MgTiO3 in I4/mcm, no. 140
functional: PBE
calculated energy band gap: 2.2 eV
experiment: MgTiO3 (R-3): band gap 3.7 eV (298 K)

α-quartz SiO2, -4.5% isotropic strain within the (0001) plane
functional: GW (G0W0@PBE)
calculated energy band gap: 9.1 eV
experiment: unstrained SiO2 (quartz, P3121): band gap 9.0 eV (approximate)

Cu4OS in P-43m, no. 215, [111] axis strained uniaxially by +1%
functional: HSE06
calculated energy band gap: 2.4 eV

B5Sb3As2 in Imm2, no. 44
functional: PBE0@PBE
calculated energy band gap: 1.9 eV

RuCo2Pt3Ni2 in P4mm, no. 99
functional: PBE
calculated energy band gap: 0.0 eV

GeHf3O8 in C2, no. 5
functional: HSE03
calculated energy band gap: 5.8 eV

Ru7Co in Pmmm, no. 47, +1.6% isotropic strain within the (001) plane
functional: PBE
calculated energy band gap: 0.0 eV

ZrPtSe4 in P-3m1, no. 164
functional: LDA
calculated energy band gap: 0.0 eV

rock-salt CsF in Fm-3m, at 4 GPa
functional: HSE06@PBE
calculated energy band gap: 7.5 eV
experiment: CsF (Fm-3m) at ambient pressure: band gap 9.9 eV

Mg6CdZnO8 in P4/mmm, no. 123
functional: HSE06@PBE
calculated energy band gap: 2.7 eV

K2RbBiCl6 in Fm-3m, no. 225, under 1.5 GPa pressure
functional: HSE06
calculated energy band gap: 4.7 eV

Ge2Sb2Te5 in Cm, no. 8, +2.4% isotropic strain within the (100) plane
functional: PBEsol
calculated energy band gap: 0.0 eV
experiment: unstrained Ge2Sb2Te5 (amorphous): optical gap 0.7 eV (optical absorption)